{"formula": "Al5GaPSb4As", "sg": "Pm", "case": "(100) plane strained biaxially by +1.5%, remaining dimensions unchanged", "xc": "PBE", "mean distance to the closest neighbouring atom [Å]": 2.572, "d_min(Al–first shell) [Å]": 2.460, "longest Al–neighbour distance in the first coordination sphere [Å]": 2.745}
{"formula": "W2ZnCdO8", "sg": "P2", "case": "(001)-plane biaxial strain: -3%", "xc": "MACE-MPA-0 (machine-learned potential)", "strain energy E_s [meV per atom]": 13.31, "average in-plane stress (tensile positive) [GPa]": -6.120}
{"formula": "Co4RuSi10", "sg": "C2/m", "case": "[010] axis strained uniaxially by +1.5%", "xc": "PBE", "longest Co–neighbour distance in the first coordination sphere [Å]": 2.400, "average lateral strain [%]": -0.511}
{"formula": "AuAgHg6", "sg": "R-3m", "xc": "PET-OMat-S (machine-learned potential)", "remark": "doubtful: it relaxed to a cell whose proportions differ from the given one's by over 8%", "V/N [Å³/atom]": 25.4}
{"formula": "Mn2LiF5", "sg": "Cmcm", "xc": "PBE+U", "V/N [Å³/atom]": 14.2}
{"formula": "hexagonal-diamond Ge", "sg": "P6_3/mmc", "xc": "PBE", "V/N [Å³/atom]": 23.9, "measured": "Ge (Fd-3m): volume = 22.64 Å³/atom (298 K, diffraction)"}
{"formula": "SnCaSe2Te", "case": "freestanding sheet", "xc": "optB86b-vdW", "remark": "doubtful", "vacuum work function [eV]": 5.52}
{"formula": "Cd4HgS5", "sg": "R3m", "xc": "PBEsol", "elastic tensor component C13 [GPa]": 44.57, "elastic tensor component C33 [GPa]": 94.72, "elastic tensor component C44 [GPa]": 14.74, "ν_VRH": 0.372, "longitudinal acoustic velocity (polycrystalline average) [km s⁻¹]": 3.950, "v_t (polycrystal) [km s⁻¹]": 1.781}
{"formula": "B3P2As", "sg": "I-4m2", "case": "[100] axis strained uniaxially by -0.5%", "xc": "r2SCAN", "directional harmonic mean hole mass ⟨1/m_h*⟩⁻¹ [m₀]": 0.250, "strain energy E_s [meV per atom]": 0.388, "uniaxial normal stress (compression negative) [GPa]": -1.898}
{"formula": "Pb4SSe2Te", "sg": "C2/m", "case": "-1% uniaxial strain along [010]", "xc": "HSE06", "computed energy gap [eV]": 0.77}
{"formula": "TaSi", "sg": "Cmmm", "xc": "PET-MAD-S 1.6 (machine-learned potential)", "bulk elastic modulus [GPa]": 169}
{"formula": "3C-SiC", "xc": "r2SCAN", "remark": "doubtful: it includes the strain energy of another functional's geometry", "relative total energy (P63mc phase taken as zero) [meV per atom]": 0.17}
{"formula": "Ga3GdO6", "sg": "R3", "xc": "SevenNet-l3i5 (machine-learned potential)", "formation energy [eV per atom]": -2.18}
{"formula": "zinc-blende GeC", "xc": "rSCAN", "relative total energy (P63mc phase taken as zero) [meV per atom]": -1.08}
{"formula": "NbTiCrN3", "sg": "P3m1", "xc": "PBE", "remark": "doubtful", "V/N [Å³/atom]": 9.6}
{"formula": "MgSnN2", "sg": "P3m1", "case": "on the lattice of MgGeN2", "xc": "PET-OMat-S+D3(BJ) (machine-learned potential)", "G_Hill [GPa]": 47.74, "VRH-averaged elastic modulus E [GPa]": 134.0, "elastic tensor component C11 [GPa]": 324.8, "elastic tensor component C12 [GPa]": 212.2, "elastic tensor component C13 [GPa]": 171.2, "elastic tensor component C33 [GPa]": 325.9}
{"formula": "Zr3CN2", "sg": "C2/m", "case": "C2/m chemical order, 50% hetero-pairs", "xc": "PBE", "density ρ [g/cc]": 6.971, "mean distance to the closest neighbouring atom [Å]": 2.303, "lattice parameter a [Å]": 17.02, "lattice parameter b [Å]": 3.279, "lattice parameter c [Å]": 5.678, "cell angle beta (conventional cell) [degrees]": 109.4}
{"formula": "Al11RhTa4", "sg": "C222", "xc": "PBE", "remark": "doubtful: it includes the strain energy of another functional's geometry", "formation energy [eV per atom]": -0.32}
{"formula": "Zn4AgMn3", "sg": "Cmmm", "xc": "WC", "computed energy gap [eV]": 0.00}
{"formula": "Al18Rh6Eu4Er", "sg": "F-43m", "xc": "PBE+U", "formation energy [eV per atom]": -0.39}
{"formula": "half-Heusler NiLuSb", "sg": "F-43m", "case": "(111)-plane biaxial strain: +1.2%", "xc": "PBEsol", "lattice parameter a [Å]": 6.217, "density ρ [g/cc]": 9.829, "mean distance to the closest neighbouring atom [Å]": 2.660, "d_min(Ni–first shell) [Å]": 2.656, "longest Ni–neighbour distance in the first coordination sphere [Å]": 2.704, "ε_⊥ (normal to the (111) plane) [%]": -0.820, "measured": "unstrained NiLuSb (F-43m): a = 6.219 Å (diffraction)"}
{"formula": "WMoS4", "sg": "P-6m2", "case": "+2% uniaxial strain along [1-100]", "xc": "GFN1-xTB (tight binding)", "remark": "doubtful: it relaxed to a cell whose proportions differ from the given one's by over 8%", "V/N [Å³/atom]": 17.5}
{"formula": "WVS4", "case": "sheet, -1.5% biaxial strain in its plane", "xc": "WC", "electronic DOS in a window of about ±0.2 eV centered on the Fermi energy [states/eV per atom]": 0.528}
{"formula": "WMoO6", "sg": "Amm2", "xc": "PBE", "V/N [Å³/atom]": 14.5}